DFT results

KInO2 (P63/mmc), -1% biaxial strain in the (11-20) plane by N12 → computed bandgap 2.51 eV
SnBi4Se7 (P-3m1) by HISS+SOC → computed bandgap 0.16 eV
molybdenum mononitride (R3m) by PBEsol+DMFT → computed bandgap 0.00 eV [observed: MoN (hexagonal, ordered, P63mc): band gap 0 eV (a metal, no gap)]
gadolinium orthoniobate (I41/amd) by PBE0 → computed bandgap 6.44 eV [observed: GdNbO4 (C2/c): optical gap 4.93 eV (from a fit that allows for excitons, at an unstated temperature, by diffuse reflectance, on a powder)]
Al2CaAs2 (R-3m) by HSE06 hybrid DFT → computed bandgap 0.78 eV
AgCu3Tl4S4 (I-42m) by HSE06 hybrid DFT → computed bandgap 0.85 eV
Cd2CaCs2S4 (C2/m) by HSE06 hybrid DFT → computed bandgap 3.00 eV
wurtzite AlN (P63mc), +1% uniaxial strain along [0001], other dimensions held by HSE06 hybrid DFT → computed bandgap 5.58 eV [observed: unstrained AlN (wurtzite, P63mc): band gap 6.2 eV (298 K)]
elemental bismuth-I, biaxially strained by -1.6% in the (11-20) plane by HSE06 hybrid DFT → computed bandgap 0.00 eV [observed: unstrained Bi (R-3m): smallest direct gap 0.01 eV (0 K, L-point gap of a semimetal, indirect band overlap)]
PbZr2HfO8 (I-42m), P = 10 GPa by DFT (PBEsol) → computed bandgap 2.24 eV
BiHgAs (R3m), in the unit cell of HgSbAs by DFT (PBEsol) → computed bandgap 0.00 eV
B2AsP (P-4m2), 1:1 superlattice by TASK → computed bandgap 1.40 eV
Mn2LuO6 (P-31m) by HSE06 hybrid DFT → computed bandgap 0.00 eV
IrRuZrSc (F-43m) by sX-LDA → computed bandgap 0.00 eV
lithium scandium oxide (I41/amd), in the unit cell of LiAlO2 by B3PW91 → computed bandgap 5.29 eV
Al3InN3P (Pm), biaxially strained by -1.5% in the (001) plane by r2SCANh → computed bandgap 0.71 eV
VCu3SSe3 (R3m) by r2SCAN+rVV10 → computed bandgap 0.99 eV
GaAgY (P63/mmc) by HSEsol → computed bandgap 0.00 eV
Ni2NbTi3 (Fmm2) by HSE06 hybrid DFT → computed bandgap 0.00 eV
SnGaPd (F-43m) by HSE03 → computed bandgap 0.00 eV
Zn2AgHf (Fm-3m) by DFT-LDA → computed bandgap 0.00 eV
SnZrHf (I4mm) by DFT (PBEsol) → computed bandgap 0.00 eV
TaGa2Al (I4/mmm) by HSE06 hybrid DFT → computed bandgap 0.00 eV
SnBe2SiP4 (I-4) by r2SCAN meta-GGA → computed bandgap 1.19 eV